{"compound": "Au4Pb", "space_group": "I4/mmm", "method": "v2-sregTM", "DOS within ~0.2 eV of EF [states/eV per atom]": 0.333}
{"compound": "Ca2Ag", "space_group": "I4/mmm", "method": "r²SCAN", "DOS within ~0.2 eV of EF [states/eV per atom]": 0.854, "Fermi velocity averaged over the Fermi surface [10⁵ m/s]": 4.561, "E − E(I4/mcm) [meV/atom]": 17.22}
{"compound": "yttrium monosulfide (YS)", "space_group": "Fm-3m", "system": "at the lattice parameters of LaS", "method": "HSE06", "DOS within ~0.2 eV of EF [states/eV per atom]": 0.516, "Fermi velocity averaged over the Fermi surface [10⁵ m/s]": 7.982, "GH [GPa]": 24.36, "polycrystalline Young's modulus (Hill) [GPa]": 60.64, "c11 [GPa]": 90.46, "c12 [GPa]": 14.11, "measured": "unstrained YS (Fm-3m): shear modulus 48.88 GPa (single crystal, isotropic average of ultrasonic single-crystal elastic constants), Young's modulus 125.5 GPa (single crystal, isotropic average of ultrasonic single-crystal elastic constants), C11 250 GPa, C12 20 GPa"}
{"compound": "MnNbZn4", "space_group": "F-43m", "method": "TASK", "DOS within ~0.2 eV of EF [states/eV per atom]": 0.245, "spin polarization around the Fermi energy [%]": 37.95, "largest on-site spin moment [Bohr magnetons]": 3.941}
{"compound": "Co2PdPt2", "space_group": "C2/m", "system": "on the lattice of Co2PdNi2", "method": "PBEsol", "DOS within ~0.2 eV of EF [states/eV per atom]": 1.022, "spin polarization around the Fermi energy [%]": -26.05, "largest on-site spin moment [Bohr magnetons]": 1.640}
{"compound": "Hf2NiSi2", "space_group": "C2/m", "system": "(001)-plane biaxial strain: +2.4%", "method": "HSE12s", "DOS within ~0.2 eV of EF [states/eV per atom]": 0.343, "E_strained − E_unstrained [meV/atom]": 15.60, "half-trace of the in-plane stress tensor (compression negative) [GPa]": 6.810}
{"compound": "Ga4NP2As", "space_group": "Pmm2", "method": "PBEsol", "DOS within ~0.2 eV of EF [states/eV per atom]": 0.023}
{"compound": "Ag2F3", "space_group": "R-3c", "system": "initial space group R-3", "method": "r²SCAN", "DOS within ~0.2 eV of EF [states/eV per atom]": 0.422, "E − E(R-3c) [meV/atom]": 0.00}
{"compound": "V2CrS4Se2", "space_group": "P3m1", "method": "r2SCAN-L", "DOS within ~0.2 eV of EF [states/eV per atom]": 0.302, "spin polarization around the Fermi energy [%]": -42.13, "largest on-site spin moment [Bohr magnetons]": 0.912}
{"compound": "titanium monoselenide (TiSe)", "space_group": "Pnma", "system": "uniaxial strain ε = +1.6% along [001]", "method": "HSE06", "DOS within ~0.2 eV of EF [states/eV per atom]": 0.263}
{"compound": "VCr7", "space_group": "I4/mmm", "method": "MN15-L", "DOS within ~0.2 eV of EF [states/eV per atom]": 0.537}
{"compound": "TaNbW2", "space_group": "Fm-3m", "method": "WC", "DOS within ~0.2 eV of EF [states/eV per atom]": 0.661, "Fermi velocity averaged over the Fermi surface [10⁵ m/s]": 7.287}
{"compound": "NbMo3", "space_group": "Immm", "method": "BEEF-vdW", "DOS within ~0.2 eV of EF [states/eV per atom]": 0.513}
{"compound": "Au3Ga", "space_group": "Immm", "method": "PBEsol", "DOS within ~0.2 eV of EF [states/eV per atom]": 0.232, "Fermi velocity averaged over the Fermi surface [10⁵ m/s]": 8.624}
{"compound": "MgLa3S", "space_group": "Pmmm", "method": "r2SCAN+rVV10", "DOS within ~0.2 eV of EF [states/eV per atom]": 0.883}
{"compound": "TiAg", "space_group": "Pm-3m", "system": "at the lattice parameters of TiCo", "method": "PBEsol", "DOS within ~0.2 eV of EF [states/eV per atom]": 1.404, "Fermi velocity averaged over the Fermi surface [10⁵ m/s]": 3.141, "c11 [GPa]": 335.2, "c12 [GPa]": 418.6, "c44 [GPa]": 127.5}
{"compound": "ZrCuGa", "space_group": "P63/mmc", "method": "HSE06", "DOS within ~0.2 eV of EF [states/eV per atom]": 0.566}
{"compound": "Ru3Al5", "space_group": "C2/m", "system": "at the lattice parameters of Ni3Al5", "method": "r²SCAN", "DOS within ~0.2 eV of EF [states/eV per atom]": 0.469}
{"compound": "ZrTiIr", "space_group": "Imma", "system": "+0.5% biaxial strain in the (001) plane", "method": "r²SCAN", "DOS within ~0.2 eV of EF [states/eV per atom]": 0.707, "E_strained − E_unstrained [meV/atom]": 0.576, "half-trace of the in-plane stress tensor (compression negative) [GPa]": 1.268}
{"compound": "BaMg2Ni3", "space_group": "P4/mmm", "method": "HSE06", "DOS within ~0.2 eV of EF [states/eV per atom]": 0.504}
{"compound": "C15 NbCr2", "space_group": "Fd-3m", "system": "at 3 gigapascals", "method": "rVV10", "DOS within ~0.2 eV of EF [states/eV per atom]": 1.184}
{"compound": "MoRuCoSi3", "space_group": "Pmm2", "method": "PBEsol", "DOS within ~0.2 eV of EF [states/eV per atom]": 0.473}
{"compound": "Rh4Co5Ni", "space_group": "P-6m2", "system": "uniaxial strain ε = +2% along [11-20]", "method": "PBEsol", "DOS within ~0.2 eV of EF [states/eV per atom]": 1.300, "spin polarization around the Fermi energy [%]": -10.95, "largest on-site spin moment [Bohr magnetons]": 1.742, "E_strained − E_unstrained [meV/atom]": 4.614, "longitudinal stress in uniaxial tension (+) or compression (−) [GPa]": 6.083}
{"compound": "NbCo3", "space_group": "I4/mmm", "system": "at 6 gigapascals", "method": "PBEsol", "DOS within ~0.2 eV of EF [states/eV per atom]": 1.124, "Fermi velocity averaged over the Fermi surface [10⁵ m/s]": 2.412, "spin polarization around the Fermi energy [%]": -17.85, "largest on-site spin moment [Bohr magnetons]": 0.805, "MAE per atom (> 0 for easy axis) [meV/atom]": 0.034, "magnetocrystalline anisotropy energy density (positive for an easy axis) [MJ/m³]": 0.476}